Computed values

At the r2SCAN+U level, low-temperature 4H-MnO₃Sr shows a largest local moment of 2.51 μ_B, a saturation magnetic polarisation Js of 0.00 T and a FM stabilisation energy against the most favourable competing order of -59 meV per magnetic atom. In the lab, it shows an ordered moment of 2.27 μB (for Mn, at a low temperature, by neutron diffraction, on a powder).
According to r2SCAN, Ni₃O₂₀Ta₇ (Cmmm) (remark: the magnetic order is undecided) has a largest local moment of 1.57 μ_B, a saturation magnetic polarisation Js of 0.17 T, an abs(P(EF)) of 100 % and a FM stabilisation energy against the most favourable competing order of -1 meV per magnetic atom.
At the r2SCAN level, CrO(PO4) (P4/n) (remark: the magnetic order is undecided) shows a largest local moment of 0.79 μ_B, a saturation magnetic polarisation Js of 0.14 T and a FM stabilisation energy against the most favourable competing order of 0.0 meV per magnetic atom.
According to r2SCAN, TiCoNi13Zn8GaAl6 (Amm2) (remark: the magnetic order is undecided) has a largest local moment of 1.30 μ_B, a saturation magnetic polarisation Js of 0.07 T, an abs(P(EF)) of 0.00 % and a FM stabilisation energy against the most favourable competing order of 2 meV per magnetic atom.
At the r2SCAN level, Co₁₆Mn₇OsSi₈ (Fm-3m) shows a largest local moment of 3.18 μ_B, a saturation magnetic polarisation Js of 1.35 T, an abs(P(EF)) of 100 % and a FM stabilisation energy against the most favourable competing order of 50 meV per magnetic atom.
At the r2SCAN level, Ti4Co7Si4 (P42/nmc) shows a largest local moment of 1.13 μ_B, a saturation magnetic polarisation Js of 0.32 T, an abs(P(EF)) of 100 % and a FM stabilisation energy against the most favourable competing order of 32 meV per magnetic atom.
At the r2SCAN level, CuO₂Pt (Pmmm) shows a largest local moment of 0.41 μ_B, a saturation magnetic polarisation Js of 0.00 T, an abs(P(EF)) of 0.00 % and a FM stabilisation energy against the most favourable competing order of -14 meV per magnetic atom.
According to r2SCAN, V5PtZn2 (P-4m2) (remark: the magnetic order is undecided) has a largest local moment of 0.49 μ_B, a saturation magnetic polarisation Js of 0.04 T, an abs(P(EF)) of 27 % and a FM stabilisation energy against the most favourable competing order of -1 meV per magnetic atom.
According to r2SCAN, AsCeRh₂ (Pnma) (remark: the magnetic order is undecided) has a largest local moment of 0.54 μ_B, a saturation magnetic polarisation Js of 0.09 T, an abs(P(EF)) of 62 % and a FM stabilisation energy against the most favourable competing order of 1 meV per magnetic atom.
At the r2SCAN+U+rVV10 level, Al₂Bi₂CaMn₄O₁₆Pb (Pm) shows a largest local moment of 2.59 μ_B, a saturation magnetic polarisation Js of 0.00 T and a FM stabilisation energy against the most favourable competing order of -2 meV per magnetic atom.
According to r2SCAN, CoNiB (P4/mbm) has a largest local moment of 1.41 μ_B, a saturation magnetic polarisation Js of 0.00 T, an abs(P(EF)) of 0.00 % and a FM stabilisation energy against the most favourable competing order of -12 meV per magnetic atom.
At the r2SCAN level, Be₂MnP₂ (P4₂/nmc) shows a largest local moment of 3.97 μ_B, a saturation magnetic polarisation Js of 0.00 T and a FM stabilisation energy against the most favourable competing order of -204 meV per magnetic atom.
According to r2SCAN, CoIr2Zn (P-6m2) has a largest local moment of 2.18 μ_B, a saturation magnetic polarisation Js of 0.63 T, an abs(P(EF)) of 8 % and a FM stabilisation energy against the most favourable competing order of 46 meV per magnetic atom.
According to r2SCAN, Al₁₃Li₁₂O₂₆ (P1) (remark: the magnetic order is undecided) has a largest local moment of 0.44 μ_B, a saturation magnetic polarisation Js of 0.03 T and a FM stabilisation energy against the most favourable competing order of 0.0 meV per magnetic atom.
According to r2SCAN, LiNiSn (P-62m) has a largest local moment of 0.28 μ_B, a saturation magnetic polarisation Js of 0.05 T, an abs(P(EF)) of 28 % and a FM stabilisation energy against the most favourable competing order of 6 meV per magnetic atom.
At the r2SCAN level, Zr3NbMoMnGe3 (Imm2) shows a largest local moment of 3.69 μ_B, a saturation magnetic polarisation Js of 0.01 T, an abs(P(EF)) of 7 % and a FM stabilisation energy against the most favourable competing order of -38 meV per magnetic atom.
At the r2SCAN level, PtTa (Pmma) (remark: the magnetic order is undecided) shows a largest local moment of 0.25 μ_B, a saturation magnetic polarisation Js of 0.00 T, an abs(P(EF)) of 0.00 % and a FM stabilisation energy against the most favourable competing order of -3 meV per magnetic atom.
At the r2SCAN+U level, Mn₁₁O₁₂ (P4/nmm) (remark: the magnetic order is undecided) shows a largest local moment of 4.19 μ_B, a saturation magnetic polarisation Js of 0.00 T and an abs(P(EF)) of 0.00 %.
At the r2SCAN level, fct FePt shows a largest local moment of 3.29 μ_B, a saturation magnetic polarisation Js of 1.49 T, an abs(P(EF)) of 56 % and a FM stabilisation energy against the most favourable competing order of 25 meV per magnetic atom. As measured, it has an ordered moment of 2.8 μB (for Fe, by neutron diffraction, on a bulk sample) and a net moment of 1.7 μB/atom.
At the r2SCAN level, Cu₂Mg₇N₁₈Ti₉ (C2/m) (remark: the magnetic order is undecided) shows a largest local moment of 0.51 μ_B, a saturation magnetic polarisation Js of 0.07 T, an abs(P(EF)) of 100 % and a FM stabilisation energy against the most favourable competing order of 0.0 meV per magnetic atom.
According to r2SCAN+rVV10, Ta13S27 (R3) (remark: the magnetic order is undecided) has a largest local moment of 0.27 μ_B, a saturation magnetic polarisation Js of 0.00 T, an abs(P(EF)) of 0.00 % and a FM stabilisation energy against the most favourable competing order of -8 meV per magnetic atom.
At the r2SCAN+rVV10 level, Ce₃GdRb₇S₁₂Sr (P2) (remark: the magnetic order is undecided) shows a largest local moment of 6.97 μ_B, a saturation magnetic polarisation Js of 0.12 T and a FM stabilisation energy against the most favourable competing order of 0.0 meV per magnetic atom.
At the r2SCAN level, CoNi₅Sn₂ (Amm2) shows a largest local moment of 1.60 μ_B, a saturation magnetic polarisation Js of 0.00 T, an abs(P(EF)) of 0.00 % and a FM stabilisation energy against the most favourable competing order of -47 meV per magnetic atom.
At the r2SCAN level, Al₂FeTe₄ (I-4) shows a largest local moment of 3.37 μ_B, a saturation magnetic polarisation Js of 0.00 T and a FM stabilisation energy against the most favourable competing order of -5 meV per magnetic atom.
According to r2SCAN+rVV10, Au₃Ti₆Tl (P-6m2) (remark: the magnetic order is undecided) has a largest local moment of 0.45 μ_B, a saturation magnetic polarisation Js of 0.00 T, an abs(P(EF)) of 0.00 % and a FM stabilisation energy against the most favourable competing order of -2 meV per magnetic atom.
According to r2SCAN+U, Mg14FeCrO16 (Pmmm) has a largest local moment of 3.43 μ_B, a saturation magnetic polarisation Js of 0.00 T and a FM stabilisation energy against the most favourable competing order of -17 meV per magnetic atom.
According to r2SCAN, FeCoNiGa (F-43m) has a largest local moment of 3.14 μ_B, a saturation magnetic polarisation Js of 1.34 T, an abs(P(EF)) of 37 % and a FM stabilisation energy against the most favourable competing order of 94.8 meV per magnetic atom.
According to r2SCAN+U, Fe5(BO3)4 (P-1) has a largest local moment of 4.02 μ_B, a saturation magnetic polarisation Js of 0.00 T and a FM stabilisation energy against the most favourable competing order of -44.5 meV per magnetic atom.
At the r2SCAN level, Co4Ge3As (R3) (remark: the magnetic order is undecided) shows a largest local moment of 0.33 μ_B, a saturation magnetic polarisation Js of 0.08 T, an abs(P(EF)) of 29 % and a FM stabilisation energy against the most favourable competing order of 3 meV per magnetic atom.
At the r2SCAN level, CuCo5Te8 (F-43m) shows a largest local moment of 1.81 μ_B, a saturation magnetic polarisation Js of 0.08 T, an abs(P(EF)) of 40 % and a FM stabilisation energy against the most favourable competing order of 47 meV per magnetic atom.
At the r2SCAN level, InIr₂₄Ni₁₁ (Pmmm) (remark: the magnetic order is undecided) shows a largest local moment of 0.32 μ_B, a saturation magnetic polarisation Js of 0.04 T and an abs(P(EF)) of 2 %.
At the r2SCAN level, As₃CsMo₃ (P6₃/m) (remark: the magnetic order is undecided) shows a largest local moment of 0.11 μ_B, a saturation magnetic polarisation Js of 0.04 T, an abs(P(EF)) of 21 % and a FM stabilisation energy against the most favourable competing order of 2 meV per magnetic atom.